compound	space group	system	measured	functional	remark	result
Ge1 O2 Pb1	P4/nmm	-	-	r2SCAN+rVV10	-	hole effective mass (harmonic mean over directions) 1.533 m_e
Au1 Ge2 Sb1 Te5	P3m1	biaxial ε_∥ = +1%, (0001) plane	-	PET-OMat-S (machine-learned potential)	-	mean atomic volume 28 Å^3/atom
C1 Hf1 V1	P3m1	-	-	PBE	-	average v_F 2.145 10⁵ m/s; degree of spin polarisation around E_F -10.88 %; highest spin magnetic moment among all atomic sites 0.322 Bohr magnetons
ordered Cd0.5Zn0.5S0.5Se0.5	Pmm2	under uniaxial strain of +1.6% in the [001] direction	-	PBE	doubtful	average electronic part of the relative permittivity 7.005; directionally averaged long-wavelength refractive index 2.647
Mg1 O2 Pb1	-	two-dimensional crystal, under an in-plane biaxial strain of -1.5%	-	rSCAN	-	calculated band gap 3.1 eV
Ga3AlO6	R3	-	-	PBE	-	unit-cell parameter a 5.001 Å; length of lattice vector c 13.50 Å; crystal density 5.657 g cm⁻³; average distance from each atom to its closest neighbor 1.927 Å
Cr2VAs2I2	C2/m	-	-	MACE-MPA-0 (machine-learned potential)	-	K_0 27 GPa
Cu3Au-type Pt3Ni	-	-	-	PBE	-	calculated band gap 0.0 eV
As2 B3 Ga1 Sb2	P3m1	-	-	PBEsol	-	formation energy per atom 0.2 eV per atom
wurtzite HgSe	P63mc	-	HgSe (F-43m): volume = 27.98 Å³/atom (diffraction)	PET-OMat-S (machine-learned potential)	-	mean atomic volume 31 Å^3/atom
LaAgO2	R-3m	at 10 GPa	-	r2SCAN	-	calculated band gap 3.3 eV
ordered Hf0.5Ti0.5GeO4	Cmmm	-	-	PBE	-	crystal density 6.427 g cm⁻³; average distance from each atom to its closest neighbor 1.949 Å; unit-cell parameter a 6.517 Å; length of lattice vector b 6.613 Å; length of lattice vector c 5.989 Å; mean distance d_avg of the 6 nearest atoms from the Ge site 1.941 Å
Al2 Ba3 Hf3 N2	P-4m2	-	-	PBEsol	doubtful: it includes the strain energy of another functional's geometry	formation energy per atom -0.2 eV per atom
rock-salt ZrN	Fm-3m	-	Debye temperature = 515 K (calorimetric, heat capacity)	SevenNet-0 (machine-learned potential)	-	longitudinal sound speed in the polycrystalline material 7.493 km s⁻¹; polycrystalline transverse sound velocity 3.792 km s⁻¹; Debye temperature (elastic) 548.4 K
B2 NiAl	Pm-3m	-	volume = 11.96 Å³/atom (diffraction)	r2SCAN	-	mean atomic volume 12 Å^3/atom
Mg1 Pb4 S1 Se4	I4mm	+2.4% (110) biaxial strain, out-of-plane dimension fixed	-	PBE	-	calculated band gap 0.8 eV
Hf1 N3 Zr2	C2/m	applied [100]–[010] shear of +2.25%	-	r2SCAN	-	mean density of states in a window of roughly ±0.4 eV centred on E_F 0.303 states/eV per atom
Ca1 Zn2	P6/mmm	at 3 gigapascals	-	PBEsol	-	mean atomic volume 20 Å^3/atom
Se10 Sn3 Zr2	C2/m	biaxial ε_∥ = +2%, (100) plane	-	PBE+D3(BJ)	-	strain-induced change in total energy 5.078 meV/atom; avg. in-plane stress (+ = tension) 1.590 GPa
Ge1 O4 Zn3	Cm	constrained to the Sn3GeO4 lattice	-	rev-vdW-DF2	-	average distance from each atom to its closest neighbor 1.966 Å; mean distance d_avg of the 4 nearest atoms from the Zn site 2.128 Å
TiWSi4	Cmmm	-	-	PBEsol	-	mean density of states in a window of roughly ±0.2 eV centred on E_F 0.371 states/eV per atom
stishovite (SiO2)	P42/mnm	at 4 gigapascals	SiO2 (P42/mnm) at ambient pressure: volume = 7.79 Å³/atom (diffraction)	WC	-	mean atomic volume 8 Å^3/atom
MgTlGe	P63mc	-	-	PBEsol	-	crystal density 6.801 g cm⁻³; average distance from each atom to its closest neighbor 2.810 Å; unit-cell parameter a 4.470 Å; length of lattice vector c 8.505 Å; mean distance d_avg of the 9 nearest atoms from the Mg site 3.154 Å
YCrO3	Pnma	-	ordered moment = 2.45 μB (orthorhombic perovskite, for Cr, 12 K, neutron powder diffraction)	revTPSS	not the ground state	hole effective mass (harmonic mean over directions) 2.383 m_e; highest spin magnetic moment among all atomic sites 2.764 Bohr magnetons
Mg1 O3 Ti1	R-3	constrained to the CdTiO3 lattice	-	r2SCAN	-	electron band mass 3.80 m_e
Cu1 Ga1 O2	R3m	-	Cu1 Ga1 O2 (delafossite): optical gap = 3.6 eV (direct absorption edge)	PBEsol	-	calculated band gap 0.0 eV
Cd1 S6 Sn5	Pm	biaxial ε_∥ = -0.75%, (010) plane	-	LDA	-	hole effective mass (harmonic mean over directions) 0.308 m_e
ordered W0.5Mo0.5Te2	P21/m	under uniaxial strain of +4.5% in the [100] direction	-	PBE+D3(BJ)	-	unit-cell parameter a 6.579 Å; length of lattice vector b 3.438 Å; length of lattice vector c 13.25 Å; crystal density 8.792 g cm⁻³; average distance from each atom to its closest neighbor 2.735 Å; smallest first-neighbour distance of molybdenum 2.700 Å
Ba2ZrTiO6	P4/mmm	+2% uniaxial strain along [110], other dimensions held	-	PET-MAD-S 1.6 (machine-learned potential)	-	strain-induced change in total energy 5.006 meV/atom; stress along the uniaxial loading direction (positive for tension) 5.666 GPa
YGaN2	Pmc21	-	-	PET-OMAD-S+D3(BJ) (machine-learned potential)	-	mean atomic volume 14 Å^3/atom
Al1 O6 Sr2 Ta1	P4/mmm	-	-	PBEsol	doubtful	electron band mass 0.40 m_e
Co1 Li2 Mn1 P2	P-4m2	biaxial ε_∥ = -0.5%, (001) plane	-	MACE-MPA-0 (machine-learned potential)	without LO-TO splitting	top zone-centre optical mode 356 cm^-1